| crystal | symmetry | functional | resistivity ρ at 300 K [μΩ cm] | measured |
|---|---|---|---|---|
| Hf5N4 | R-3m | r2SCAN meta-GGA | 78.5 | - |
| Sr4Cd3Tl | I4/mmm | DFT (PBEsol) | 32.6 | - |
| PdBaGe | P2$_1$3, no. 198 | DFT (PBEsol) | 52.3 | - |
| Heusler Ni$_2$LiGe | Fm-3m, no. 225 | r2SCAN meta-GGA | 9.5 | - |
| Al3CuEr3Ge2 | No. 189 | r2SCAN meta-GGA | 34.4 | - |
| rock-salt ZrC | Fm-3m | DFT (PBEsol) | 16.1 | resistivity = 42 μΩ cm (298 K) |
| BaPd2SnAs | P21/m | r2SCAN meta-GGA | 36.8 | - |
| La$_3$RbSe$_4$ | P6$_3$/mmc, no. 194 | r2SCAN meta-GGA | 77.5 | - |
| Nb$_2$Ta$_4$C$_5$ | C2/m, no. 12 | r2SCAN meta-GGA | 34.4 | - |
| Sc$_6$BiSe$_5$ | C2/m, no. 12 | r2SCAN meta-GGA | 76.2 | - |
| ZnLaC | C2/m, no. 12 | DFT (PBEsol) | 67.9 | - |
| Pd$_5$BaP$_3$ | Cmcm, no. 63 | r2SCAN meta-GGA | 87.9 | - |
| In$_2$AuNa | Cmcm, no. 63 | r2SCAN meta-GGA | 18.4 | - |
| HgAg$_2$Mg | I-4m2, no. 119 | r2SCAN meta-GGA | 5.6 | - |
| Ca2Ni2Rh | Immm | DFT (PBEsol) | 13.5 | - |
| GaHf$_3$C$_2$ | P6$_3$/mmc, no. 194 | r2SCAN meta-GGA | 21.2 | - |
| MoV$_6$ | R-3, no. 148 | DFT (PBEsol) | 26.2 | - |
| PtRhCa$_6$ | P-31c, no. 163 | r2SCAN meta-GGA | 26.8 | - |
| zirconium digermanide (ZrGe$_2$) | Cmcm, no. 63 | DFT (PBEsol) | 27.6 | resistivity = 126 μΩ cm (orthorhombic) |
| eta2-CuAl | C2/m | DFT (PBEsol) | 4.7 | resistivity = 8.7 μΩ cm (295 K) |
| In$_4$NiSr | Cmcm, no. 63 | r2SCAN meta-GGA | 16.8 | - |
| IrNiTh$_2$ | P2$_1$/m, no. 11 | DFT (PBEsol) | 16.7 | - |
| NbHf$_2$Te$_2$ | I4/mmm, no. 139 | DFT (PBEsol) | 28.9 | - |
| Hf$_6$ON$_2$ | P-31m, no. 162 | r2SCAN meta-GGA | 44.0 | - |